According to r²SCAN, Zr2RuO6 (space group P1, no. 1) has a volume per atom of 11.5 Å³ per atom. According to r2SCAN+U, InTiF4 (space group Pnma, no. 62) has a volume per atom of 16.3 Å³ per atom. According to optB88-vdW, PbSn6GeS8 (space group R3, no. 146) has a ρ_calc of 4.91 g/cm3 and an energy above the convex hull of competing phases of 43 meV per atom. At the r2SCAN+rVV10 level, Hf2PNS (space group P3m1, no. 156) shows a ρ_calc of 8.66 g/cm3, an energy above the convex hull of competing phases of 45 meV per atom, an atomization energy per atom of 6.67 eV atom⁻¹ and a DOS at the Fermi level of 0.12 per eV per atom. At the r²SCAN level, MgZn7Co16S32 (space group P-43m, no. 215) shows a volume per atom of 15.8 Å³ per atom. According to r²SCAN, Be3Sc2Th3O12 (space group Ia-3d, no. 230) has a ρ_calc of 7.14 g/cm3 and an atomization energy per atom of 7.15 eV atom⁻¹. At the r²SCAN level, La2PdIrO6 (space group P21/c) shows a calculated lowest direct bandgap of 0.26 eV. According to r2SCAN+rVV10, PtSi2P4 (space group P2/m) has a ρ_calc of 4.67 g/cm3, an energy above the convex hull of competing phases of 102 meV per atom, an atomization energy per atom of 4.62 eV atom⁻¹ and a DOS at the Fermi level of 0.13 per eV per atom. According to r2SCAN+rVV10, InGaSb4 (space group Cm) has a heat of formation of -0.11 eV atom⁻¹. According to r2SCAN+U, MnO2 (manganese(IV) oxide) (space group P-31m, no. 162) has a total magnetic moment per atom of 0.00 μ_B/atom. At the r²SCAN level, HfNbSi2 (space group Pmc21) shows a heat of formation of -0.72 eV atom⁻¹. At the r2SCAN+U level, MnO (manganous oxide) (space group P2_1/c, no. 14) shows a calculated lowest direct bandgap of 1.16 eV. According to r²SCAN, CoAlCrBSe6 (space group R3, no. 146) (remark: the magnetic order is undecided) has a maximum local magnetic moment of 2.84 μ_B, a volume magnetization μ0M of 0.11 T, a spin polarization ratio at the Fermi energy (absolute value) of 28 % and a min(E_non-FM) − EFM of -2 meV per magnetic atom. According to r²SCAN, Pa2NiC2 (space group I4/mmm) has a bulk elastic modulus of 170 GPa. According to r²SCAN, the (011) face of Hf3Zn11 (space group Immm, no. 71) has a surface energy per unit area of 1.50 J/m^2. According to r²SCAN, Cs2PtI4Cl2 (space group C2/m, no. 12) has a bulk elastic modulus of 10 GPa. According to r²SCAN, CaYCuO3 (space group P2_1/m, no. 11) has a ρ_calc of 4.47 g/cm3 and an atomization energy per atom of 5.89 eV atom⁻¹. At the r²SCAN level, Nb4V12BeSiB8 (space group P4/mcc) shows a bulk elastic modulus of 234 GPa. At the the learned potential PET-MAD, at its own relaxed structure and not DFT's level, Ti2Mo5 (space group R-3m, no. 166) shows a MLIP-relaxed volume of 15.88 Å³ per atom, an E_f (MLIP energies, MLIP-relaxed geometries) of -0.156 eV atom⁻¹ and an energy relative to competing phases from a machine-learning potential at its own optimized geometries of 15 meV per atom. According to r²SCAN, In4C3PH11F12 (space group Cm, no. 8) has a volume per atom of 11.5 Å³ per atom. As measured, NiMnO3 (rhombohedral, R-3) has a band gap of 2.2 eV (nanostructure, UV-visible absorption). According to G0W0@HSE06, ilmenite-type NiMnO3 (space group R-3, no. 148) (start: HSE06) has a HSE06+G0W0 band gap of 3.48 eV, a minimum direct quasiparticle gap within a single spin channel (G_0W_0, HSE06 starting point) of 3.57 eV, an energy separation between spin-up and spin-down conduction band minima from one-shot GW on HSE06 of 0.25 eV and an exchange splitting of the valence band maximum from G0W0 on top of HSE06 of 0.09 eV. According to r²SCAN, VPt2Al3 (space group P2_1/m, no. 11) has a total magnetic moment per atom of 0.00 μ_B/atom. At the r2SCAN+U level, CuAl2O4 (copper(II) aluminate) (space group I-42d, no. 122) shows a maximum local magnetic moment of 0.76 μ_B, a volume magnetization μ0M of 0.00 T and a min(E_non-FM) − EFM of -2 meV per magnetic atom. According to r2SCAN+U, Ni2ScNbO6 (space group P2_1/c, no. 14) has a ρ_calc of 5.27 g/cm3 and an energy above the convex hull of competing phases of 41 meV per atom. At the r²SCAN level, ZnInGeN3 (space group Cc, no. 9) shows a calculated band gap Eg of 1.31 eV. According to HSE06, NaTcO(AsO4) (space group C2/c, no. 15) has a calculated lowest direct bandgap of 2.66 eV, a ρ_calc of 4.65 g/cm3 and an energy above the convex hull of competing phases of -22 meV per atom. At the r2SCAN+rVV10 level, FeRu2S6 (space group Pca2_1, no. 29) (no spin) shows a volume per atom of 14.3 Å³ per atom. According to r²SCAN, Mn2CoSi3 (space group P3) (remark: the magnetic order is undecided) has a total magnetic moment per atom of 0.67 μ_B/atom. According to r²SCAN, PdSnF6 (space group R-3) (remark: the magnetic order is undecided) has a maximum local magnetic moment of 1.47 μ_B, a volume magnetization μ0M of 0.21 T and a min(E_non-FM) − EFM of -3 meV per magnetic atom. According to r²SCAN, the (111) face of NbV4CrAu2 (space group P-4m2, no. 115) has an E_vac − EF of 4.04 eV. At the r2SCAN+rVV10 level, CsScGeS4 (space group I222, no. 23) shows a volume per atom of 31.6 Å³ per atom. At the r²SCAN level, ZnMoN2 (space group R3m, no. 160) shows a calculated band gap Eg of 0.27 eV.